V3O4 (C2/c)
functional: r2SCAN+U
energy of formation: -2.39 eV/atom

Co10AlB3 (Fm-3m)
functional: r2SCAN
density: 7.79 g/cm³
energy above competing phases: 65 meV/atom
cohesive energy: 5.09 eV/atom
states at Fermi level: 0.92 per eV per atom

monoclinic WZrO4 (P2/c)
functional: r2SCAN
largest atomic moment: 0.77 μB
magnetisation: 0.00 T
lead of parallel spins over the best other order: -6 meV per magnetic atom

monoclinic RhSbTeO6 (P2_1)
functional: r2SCAN+rVV10
net moment: 0.00 μB/atom

ScIr2 (P63/mmc)
functional: r2SCAN
bulk modulus: 234 GPa

Be2As2O7 (Cmmm)
functional: PBEsol
bulk modulus: 172 GPa

tetragonal iridium monoboride (IrB) (I4_1md)
functional: r2SCAN
net moment: 0.00 μB/atom

orthorhombic MnGeO4 (Pmn2_1)
functional: r2SCAN+U
bulk modulus: 251 GPa

Mn10Ga3Ge3 (P-62m)
functional: PBEsol
energy of formation: 0.00 eV/atom

Ti3MoN4 (Pm-3m)
functional: r2SCAN
bulk modulus: 312 GPa

orthorhombic zinc tin nitride (Pna2_1)
functional: r2SCAN
net moment: 0.00 μB/atom

tetragonal AuGeSe3 (P4/nmm)
functional: r2SCAN+rVV10
calculated band gap: 0.00 eV

monoclinic CuSrS2O6 (P2_1)
functional: r2SCAN
remark: the magnetic order is undecided
net moment: 0.03 μB/atom

monoclinic Rb2Ni(SO4)2·6H2O (P2_1/c)
functional: HSE06
calculated least direct gap: 6.55 eV

triclinic Fe10Ni7O24 (P-1)
functional: r2SCAN
bulk modulus: 184 GPa

TbVO3 (Pnma)
functional: HSE06
remark: 4f levels left out
calculated least direct gap: 2.36 eV
calculated band gap with spin-orbit coupling: 2.32 eV

α-beryllium nitride
functional: r2SCAN+rVV10
net moment: 0.00 μB/atom

monoclinic Mn2La2Ge2N (C2/m)
functional: r2SCAN
largest atomic moment: 3.12 μB
magnetisation: 0.00 T
size of the spin polarisation at Fermi level: 0.00 %
lead of parallel spins over the best other order: -150 meV per magnetic atom

orthorhombic Al2Ba2Se5 (Pbca)
functional: r2SCAN
density: 4.56 g/cm³
energy above competing phases: 7 meV/atom
cohesive energy: 4.37 eV/atom

Cs10Rb2TiPb5Sn3S4 (P21/m), (010) surface
functional: r2SCAN+rVV10
surface energy: 0.26 J/m2

orthorhombic WMn3N4 (Pmn2_1)
functional: r2SCAN
net moment: 0.00 μB/atom

tetragonal Pd8CoSe8 (P-4)
functional: r2SCAN
density: 7.66 g/cm³
cohesive energy: 3.70 eV/atom
states at Fermi level: 0.287 per eV per atom

rhombohedral Mo2Ti3N5 (R-3m)
functional: r2SCAN
volume: 9.7 Å³/atom

monoclinic BiNbO5 (P2_1/m)
functional: r2SCAN+rVV10
net moment: 0.00 μB/atom

tetragonal RhV(0 0 1) (I4_1/amd)
functional: r2SCAN
work function: 4.37 eV

InRhVO6 (Pmmn)
functional: r2SCAN
largest atomic moment: 0.43 μB
lead of parallel spins over the best other order: -18 meV per magnetic atom

orthorhombic bismuth tungstate (Bi2WO6) (Aea2)
functional: HSE06
net moment: 0.00 μB/atom

tetragonal TcMoBa2O6 (P4/mmm)
functional: r2SCAN
density: 7.08 g/cm³
energy above competing phases: 37 meV/atom
cohesive energy: 5.83 eV/atom
states at Fermi level: 0.17 per eV per atom

cubic AlOsReTa(1 1 0) (F-43m)
functional: r2SCAN
work function: 4.78 eV

monoclinic Pd3NbTe3 (P2_1/m)
functional: r2SCAN+rVV10
volume: 21.6 Å³/atom

hexagonal CrLiS2 (P6_3mc)
functional: r2SCAN
volume: 15.8 Å³/atom
measured: CrLiS2 (P-3m1): volume = 15.57 Å³/atom (diffraction)

tetragonal Rh5NiMg2Si2 (P4/mbm)
functional: PBEsol
bulk modulus: 178 GPa